DFT results

Y2BiO2 (I4/mmm), Al substituting for Bi, 1 in 5 by hybrid DFT (HSE06) => electronic DOS in a window of about ±0.4 eV centered on the Fermi energy 0.191 states/eV per atom
rhombohedral MgTi<sub>3</sub>Co<sub>4</sub> (R-3m, #166), neutral titanium monovacancy (8-fold site), 32-site supercell by DFT (PBEsol) => electronic DOS in a window of about ±0.4 eV centered on the Fermi energy 0.767 states/eV per atom, degree of spin polarisation around E<sub>F</sub> 7.12 %, largest on-site spin moment 0.242 μB
PuSe (Pm-3m) by DFT (PBEsol) => electronic DOS in a window of about ±0.4 eV centered on the Fermi energy 2.273 states/eV per atom, degree of spin polarisation around E<sub>F</sub> 93.46 %, largest on-site spin moment 5.269 μB
rhombohedral KTiS<sub>2</sub> (R3m, #160), neutral titanium monovacancy, 28-site supercell by DFT (r2SCAN) => electronic DOS in a window of about ±0.4 eV centered on the Fermi energy 0.398 states/eV per atom
tetragonal ZrPd<sub>5</sub>As (P4/mmm, #123), neutral arsenic antisite on the palladium site (11-fold site), 28-site supercell by optB88-vdW => electronic DOS in a window of about ±0.4 eV centered on the Fermi energy 0.463 states/eV per atom
spinel MgV<sub>2</sub>O<sub>4</sub> (Fd-3m, #227) by DFT (PBEsol) (remark: not the ground state) => electronic DOS in a window of about ±0.4 eV centered on the Fermi energy 0.649 states/eV per atom, degree of spin polarisation around E<sub>F</sub> 72.25 %, largest on-site spin moment 1.495 μB; vs measured: ordered moment 0.47 μB (for V, the component along c, at a low temperature, by neutron diffraction, on a single crystal)
trigonal Ca<sub>2</sub>Pd<sub>6</sub>Sb<sub>3</sub> (P31m, #157), bismuth replacing antimony, 1 out of 9 by OFR2 => electronic DOS in a window of about ±0.4 eV centered on the Fermi energy 0.396 states/eV per atom
SnGe5 (P-3m1), neutral Sn vacancy, 36-atom cell by WC => electronic DOS in a window of about ±0.4 eV centered on the Fermi energy 0.193 states/eV per atom
cubic Ir<sub>7</sub>Co (Fm-3m, #225), manganese replacing cobalt, 1 out of 4 by hybrid DFT (HSE06) => electronic DOS in a window of about ±0.4 eV centered on the Fermi energy 0.577 states/eV per atom, degree of spin polarisation around E<sub>F</sub> -1.35 %, largest on-site spin moment 4.215 μB
Ru2O5 (C2/c), Cl substituting for O (site 3 of 3), 1 in 20 by DFT (LDA) => electronic DOS in a window of about ±0.4 eV centered on the Fermi energy 0.649 states/eV per atom
WC-type hafnium monosulfide by DFT (PBEsol) => electronic DOS in a window of about ±0.4 eV centered on the Fermi energy 0.116 states/eV per atom
Ca2Pt3InAl4 (P-4m2), Y substituting for Ca, 25% Y by MGGAC => electronic DOS in a window of about ±0.4 eV centered on the Fermi energy 0.465 states/eV per atom
orthorhombic dinickel boride (Pnma, #62), neutral nickel monovacancy (15-fold site), 24-site supercell by DFT (LDA) => electronic DOS in a window of about ±0.4 eV centered on the Fermi energy 0.554 states/eV per atom
tetragonal TaV<sub>2</sub>W<sub>3</sub> (P4/mmm, #123), neutral vanadium monovacancy, 24-site supercell by hybrid DFT (HSE06) => electronic DOS in a window of about ±0.4 eV centered on the Fermi energy 0.685 states/eV per atom
orthorhombic UReB<sub>4</sub> (Cmmm, #65), niobium replacing uranium, 1 out of 4 by DFT (PBEsol) => electronic DOS in a window of about ±0.4 eV centered on the Fermi energy 0.631 states/eV per atom
NiCu3O6 (Cmmm), Cl substituting for O (4-fold site), 1 in 18 by DFT (r2SCAN) => electronic DOS in a window of about ±0.4 eV centered on the Fermi energy 0.327 states/eV per atom, degree of spin polarisation around E<sub>F</sub> -34.14 %, total magnetization of the cell 9.986 μB, largest on-site spin moment 0.930 μB